DFT results

With MACE-MPA-0 (machine-learned potential), we obtain for Mg2YTaO6 [R3] (remark: without LO-TO splitting) an ω_max(Γ) of 728 cm^-1.
In experiments on CH4N2O (P-421m) at ambient pressure, the optical gap is 6.18 eV (optical data). Calculations on urea (CH₄N₂O) (4 GPa) with r2SCAN+D3(BJ) yield a computed band gap of 5.81 eV.
With revTPSS, we obtain for cubic tin(IV) oxide [Pa3̄] (sheared by +3.38% between the [110] and [001] axes) (remark: doubtful) a hole eff. mass (directional harmonic avg.) of 2.213 m₀.
Calculations on CdC2N2S2 [C2/c] (on the lattice of CaC2N2S2) with r²SCAN yield an electron effective mass of 0.77 m₀.